Computed values

Pd2Au3Sb2Si3 (P2/m) by DFT (PBE) (remark: doubtful: it includes the strain energy of another functional's geometry) -> formation energy 0.0 eV per atom
ilmenite NiTiO3 (R-3) by PBEsol+U -> largest spin moment on one atom 1.786 μB; vs experiment: ordered moment 2.25 μB (for Ni)
Mo2TiSi6 (C222) by DFT (r2SCAN) -> formation energy -0.5 eV per atom
4H-SiC (P63mc), (10-10) surface, 8.0 Å film, hydrogen-capped by DFT-LDA -> electron affinity 2.5 eV
Ag2ClBr (R-3m), (11-20) surface plane, 7.9 Å slab by PBE+D3(BJ) -> electron affinity 4.5 eV
delafossite CuInO2 (R-3m) by revPBE+D3(BJ) -> calculated widest gap near the Fermi level 0.216 eV, calculated gap between filled and empty levels 0.216 eV
K2CsCl3 (C2/m) by DFT-LDA -> density 3.243 g/cm³, mean distance to the nearest neighbour 3.192 Å, lattice constant a 10.79 Å, lattice constant b 7.564 Å, lattice constant c 8.401 Å, β of the conventional cell 108.6 °
In2GaN3 (I-4m2), (100) surface, 6.9 Å film by PET-MAD-S 1.6 (machine-learned potential) -> surface energy 1.6 J/m²